Calculations on IrPt₃Cu₂Al₃ intermetallic [Pmm2] with hybrid DFT (HSE06) yield a mean density of states in a window of roughly ±0.2 eV centred on EF of 0.284 states/eV per atom.
With SevenNet-l3i5 (machine-learned potential), we obtain for CdSnP₂ chalcopyrite ((001)-plane biaxial strain: -3%) a volume per atom of 25.6 Å^3/atom.
With TM, we obtain for rock salt CaO [Fm3̄m] (under uniaxial strain of +2.4% in the [110] direction, other dimensions fixed) a calculated minimum direct energy gap of 3.923 eV. In the lab, unstrained CaO (Fm-3m) shows a smallest direct gap of 7.08 eV (assigned to Γ though others put the least direct gap at X, at an unstated temperature).
With SevenNet-0 (machine-learned potential), we obtain for silver gallium selenide (AgGaSe₂) [P4̄m2] a heat of formation of -0.45 eV per atom. As measured, AgGaSe2 (I-42d) has a formation enthalpy of -239.4 kJ/mol, or -0.6203 eV/atom (298 K, EMF).
Calculations on HfTiZr2Ta4Ge4 [P4mm] (+2% uniaxial strain along [100]) with HSEsol yield a calculated E_gap of 0.00 eV.
Calculations on L12 TiPt3 [Pm-3m] (+1% uniaxial strain along [001]) with optB88-vdW (remark: doubtful) yield a mean density of states in a window of roughly ±0.2 eV centred on EF of 0.544 states/eV per atom.
Calculations on Ca₂Pt₂Zn intermetallic [Immm] with MACE-MPA-0 (machine-learned potential) yield a heat of formation of -0.90 eV per atom.
Calculations on magnesium iron oxide (Mg₂FeO₄) [Cmmm] (uud state) with DFT (r2SCAN) yield a net magnetic moment μ of 0.10 Bohr magnetons per atom.
With DFT-PBEsol, we obtain for hafnium nickel silicide (Hf₃Ni₄Si₄) [Immm] a heat of formation of -0.93 eV per atom.
With B3PW91, we obtain for Zn₂Hg₂SSe₃ [P3m1] ((0001)-plane biaxial strain: +2.4%) a calculated minimum direct energy gap of 1.095 eV.
With DFT-PBEsol, we obtain for CaLaAg intermetallic [I4mm] (in the CaLaZn lattice) a mean density of states in a window of roughly ±0.2 eV centred on EF of 1.251 states/eV per atom, an avg. Fermi velocity vF of 2.924 10⁵ m/s, an arithmetic mean of the Voigt and Reuss shear moduli of 17.71 GPa, a Hill Young's modulus EH of 45.83 GPa, an elastic constant C11 of 55.23 GPa and an elastic constant C12 of 25.86 GPa.
Calculations on GaB4Sb3P2 [R3m] with DFT (r2SCAN) yield a heat of formation of 0.17 eV per atom.
With DFT (r2SCAN), we obtain for sodium gold hafnium telluride (NaAu₃HfTe₄) [P4̄3m] a heat of formation of -0.52 eV per atom.
Calculations on ordered In₀.₅Ga₀.₅Te [P3m1] with r2SCAN+D3(BJ) yield a B0 of 25 GPa.
With WC, we obtain for Li₂HCl [R3̄m] ((0001)-plane biaxial strain: +2%) a me* of 0.47 mₑ.
With DFT (r2SCAN), we obtain for copper aluminum telluride (CuAlTe₂) [I4̄2d] ((001) in-plane biaxial strain of +3%, no out-of-plane cell relaxation) a me* of 0.12 mₑ.
With MS1, we obtain for Ti4CdSiC2 [P-6m2] a mean density of states in a window of roughly ±0.2 eV centred on EF of 0.402 states/eV per atom.
Calculations on Mg₂Ni₂Ga₃ intermetallic [C2/m] with DFT (r2SCAN) yield a heat of formation of -0.37 eV per atom.
With DFT (r2SCAN), we obtain for Rh5Cu3 [Cmmm] (on the lattice of Pt5Cu3) a mean nearest-neighbor separation of 2.676 Å and a mean Rh-site bond distance (CN = 12) of 2.706 Å.
Calculations on elpasolite Cs₂NaScCl₆ (in the Cs₂NaTbCl₆ lattice) with PBEsol+SOC (remark: doubtful) yield a me* of 3.16 mₑ.
With hybrid DFT (HSE06), we obtain for Ba₃Sr₃Ir₃Al₂Ga [Cm] ([010] axis strained uniaxially by -1.6%) a calculated E_gap of 0.00 eV.
Calculations on vanadium hafnium tantalum selenide (VHfTaSe₆) [R3] with PBEsol+DMFT yield a largest long-lived d-shell local moment in the paramagnetic state of 1.847 μ_B, a max. instantaneous d moment of 2.386 μ_B and a quasiparticle mass enhancement of 3.055.
With SOGGA11, we obtain for Mg₅Sc₃ intermetallic [I4/mmm] a heat of formation of -0.03 eV per atom.
With PET-OMat-S (machine-learned potential), we obtain for TiMnCo₆ intermetallic [P4/mmm] ((001)-plane biaxial strain: +1.5%) a ΔE vs. the undeformed cell of 4.303 meV/atom and a mean biaxial stress (tension positive) of 3.532 GPa.